{"compound": "Ge3Sb4", "space_group": "Fd-3m, No. 227", "method": "HISS", "calculated electronic band gap [eV]": 0.00}
{"compound": "BaAu3Si (barium gold silicide)", "space_group": "I4mm, No. 107", "method": "r2SCAN meta-GGA", "calculated electronic band gap [eV]": 0.00}
{"compound": "Al3NPAs", "space_group": "P3m1, No. 156", "system": "16 GPa", "method": "vdW-DF3-opt2", "calculated electronic band gap [eV]": 0.00}
{"compound": "SbAlO2S", "space_group": "P4mm, No. 99", "method": "BLYP", "calculated electronic band gap [eV]": 1.61}
{"compound": "HfAlB4 (hafnium aluminum boride)", "space_group": "P6/mmm, No. 191", "system": "1/1 superlattice", "method": "HSE06 hybrid DFT", "calculated electronic band gap [eV]": 0.00}
{"compound": "Cu2GeS3 (copper germanium sulphide)", "space_group": "Imm2, No. 44", "system": "+1.2% [001] uniaxial strain", "expt.": "unstrained Cu2GeS3 (Cc): band gap 1.59 eV (exciton photoluminescence)", "method": "SOGGA", "calculated electronic band gap [eV]": 0.00}
{"compound": "BaPtSe", "space_group": "P63/mmc", "system": "on the lattice of BaPtTe", "method": "r2SCAN meta-GGA", "calculated electronic band gap [eV]": 0.00}
{"compound": "Cu3CrTeSe3", "space_group": "R3m, No. 160", "method": "HISS", "calculated electronic band gap [eV]": 0.00}
{"compound": "LuNi2Ge2 (lutetium nickel germanide)", "space_group": "Fmmm, No. 69", "method": "HSE06 hybrid DFT", "calculated electronic band gap [eV]": 0.00}
{"compound": "kawazulite (Bi2Te2Se)", "system": "+3% strain along the [1-100] axis, no transverse cell relaxation", "expt.": "unstrained Bi2Te2Se (R-3m): band gap 0.29 eV (maximum of Bi2Te3-Bi2Se3 solid solutions, near this composition)", "method": "GW (G0W0@r²SCAN)", "calculated electronic band gap [eV]": 0.60}
{"compound": "intermetallic Mg3Ca", "space_group": "Fm-3m, No. 225", "method": "r²SCAN-L", "calculated electronic band gap [eV]": 0.00}
{"compound": "SnGeMnTe4", "space_group": "Cm, No. 8", "method": "r2SCAN meta-GGA", "calculated electronic band gap [eV]": 0.00}
{"compound": "wurtzite AlN", "space_group": "P63mc", "system": "+1.5% shear strain between [1-100] and [11-20]", "expt.": "unstrained AlN (P63mc): band gap 6.02 eV", "method": "HSE06 hybrid DFT", "calculated electronic band gap [eV]": 5.62}
{"compound": "intermetallic VPd2", "space_group": "Immm, No. 71", "system": "-1.6% [001] uniaxial strain", "method": "HSE12s", "calculated electronic band gap [eV]": 0.00}
{"compound": "CuAgAl2C2O2Cl8", "space_group": "P1", "system": "+1.5% uniaxial strain along [010]", "method": "r2SCAN meta-GGA", "calculated electronic band gap [eV]": 3.90}
{"compound": "intermetallic Ti2V3Fe", "space_group": "R-3m, No. 166", "method": "HSE12", "calculated electronic band gap [eV]": 0.00}
{"compound": "Al2BAs3", "space_group": "Imm2, No. 44", "system": "biaxially strained by +1% in the (100) plane, cell otherwise fixed", "method": "HSE03", "calculated electronic band gap [eV]": 1.26}
{"compound": "Hf2Sn2PtS10 (hafnium tin platinum sulfide)", "space_group": "P-3m1, No. 164", "method": "DD-r²SCANH", "calculated electronic band gap [eV]": 1.75}
{"compound": "intermetallic MgRhZn", "space_group": "Pm, No. 6", "method": "HSE06 hybrid DFT", "calculated electronic band gap [eV]": 0.00}
{"compound": "CaCdBr2 (calcium cadmium bromide)", "space_group": "R-3m, No. 166", "method": "DSH", "calculated electronic band gap [eV]": 2.88}
{"compound": "ordered Cd0.25Zn0.75S", "space_group": "Amm2, No. 38", "expt.": "Cd0.25Zn0.75S (alloy, P63mc): band gap 3.2 eV (film, optical absorption)", "method": "DFT-LDA", "calculated electronic band gap [eV]": 1.43}
{"compound": "CdBa2TeO6", "space_group": "R-3, No. 148", "system": "(0001) plane strained biaxially by +1.2%", "expt.": "unstrained CdBa2TeO6 (I4/m): band gap 3.3 eV (powder, diffuse reflectance)", "method": "HSE06 hybrid DFT", "calculated electronic band gap [eV]": 2.84}
{"compound": "elpasolite ScLiK2F6", "space_group": "Fm-3m, No. 225", "method": "r²SCANh", "calculated electronic band gap [eV]": 8.84}
{"compound": "intermetallic Mn2FeAl3", "space_group": "P4/mmm, No. 123", "system": "shear strain of +2.25% between the [001] and [110] directions", "method": "v2-sregTM", "calculated electronic band gap [eV]": 0.00}
{"compound": "intermetallic TaAuAl", "space_group": "P-62m, No. 189", "method": "WC", "calculated electronic band gap [eV]": 0.00}
{"compound": "intermetallic LaYOs4", "space_group": "F-43m, No. 216", "method": "DFT (PBEsol)", "calculated electronic band gap [eV]": 0.00}
{"compound": "PbLaSbO6", "space_group": "P312, No. 149", "system": "15 GPa", "method": "GW (G0W0@HSE06)", "calculated electronic band gap [eV]": 4.80}
{"compound": "BSi2P", "space_group": "I-42d, No. 122", "system": "+1.2% [100] uniaxial strain", "method": "GLLB-SC", "calculated electronic band gap [eV]": 0.74}
{"compound": "Ag4CuSi (silver copper silicide)", "space_group": "P4/mmm, No. 123", "method": "r2SCAN meta-GGA", "calculated electronic band gap [eV]": 0.00}
{"compound": "BeS (beryllium monosulfide)", "space_group": "P-3m1, No. 164", "system": "biaxially strained by -3% in the (0001) plane, cell otherwise fixed", "expt.": "unstrained BeS (F-43m): band gap 5.5 eV", "method": "PBEsol+D3(BJ)", "calculated electronic band gap [eV]": 3.16}
{"compound": "intermetallic Sr6Cu2AuBi3", "space_group": "Immm, No. 71", "method": "rev-vdW-DF2", "calculated electronic band gap [eV]": 0.17}
{"compound": "intermetallic CaYCu4", "space_group": "F-43m, No. 216", "method": "DFT (PBEsol)", "calculated electronic band gap [eV]": 0.00}